Calculated properties

Task: estimate the r²SCAN+rVV10 result for RbCeGeS4 in P2_1/m, no. 11.
Answer: calculated smallest direct gap 1.00 eV

Task: estimate the r²SCAN result for Sr13Mg2 in P-1, no. 2.
Answer: G 7.4 GPa, elastic modulus (E) 18.8 GPa, Poisson coefficient 0.26, volumetric mass density 2.54 g/cm^3, bulk modulus of elasticity 13.0 GPa and universal anisotropy 2.5

Q: What does HSE06 give for GdSnO in P4/nmm, no. 129?
A: The calculated band gap is 0.00 eV.

Task: estimate the r²SCAN result for NaLa2TaO6 in P21/c.
Answer: bulk-to-shear modulus ratio 1.95, longitudinal acoustic velocity 5.15 km/s, shear wave velocity 2.85 km/s, Debye-averaged speed of sound 3.17 km/s, ΘD 393 K and theoretical minimum κL 1.0 W/(m K)

Task: estimate the r²SCAN result for NaBa3RuO6 in R-3c.
Answer: bulk-to-shear modulus ratio 2.06, longitudinal acoustic velocity 5.09 km/s, shear wave velocity 2.77 km/s, Debye-averaged speed of sound 3.09 km/s, ΘD 364 K and theoretical minimum κL 0.93 W/(m K)

Q: What does HSE06 give for KLaUS4 in Imma, no. 74?
A: The calculated band gap is 2.53 eV.

Q: What does HSE06 give for Ag2In2GeSe6 in Cc?
A: The calculated smallest direct gap is 1.35 eV and the calculated electronic band gap Eg with SOC included is 1.34 eV.
In experiments on it, the optical gap is 1.59 eV (single crystal, 200 K) and the band gap is 1.62 eV (100 K, optical absorption edge).

Task: estimate the r²SCAN result for Zr4GaC2P in P-6m2, no. 187.
Answer: stiffness coefficient c11 291 GPa, stiffness coefficient c12 81.5 GPa, stiffness coefficient c13 90.3 GPa, stiffness coefficient c33 266 GPa and stiffness coefficient c44 109 GPa

Q: What does r²SCAN give for LaRhGa3 in Cmcm, no. 63?
A: The plasma frequency ωp is 3.43 eV, the root-mean-square Fermi velocity is 5.32 ×10⁵ m/s, the electrical resistivity times electron MFP is 24.3 ×10⁻¹⁶ Ω m², the minimum plasma energy ħω_p is 2.90 eV, the maximum plasma frequency is 3.73 eV and the ρλ along the most favorable axis is 20.7 ×10⁻¹⁶ Ω m².

Task: estimate the r²SCAN result for Ta2NbRh in Ama2.
Answer: bulk elastic modulus 230 GPa

Q: What does r²SCAN give for BiPt2O6 in P-31m, no. 162?
A: The average Bader volume per Bi atom is 16.9 Å3, the average Bader volume per Pt atom is 12.3 Å3 and the average Bader volume per O atom is 12.1 Å3.

Q: What does r²SCAN give for Y3SnS2 in Immm, no. 71?
A: The DOS at the Fermi level (SOC included) is 0.31 per eV per atom.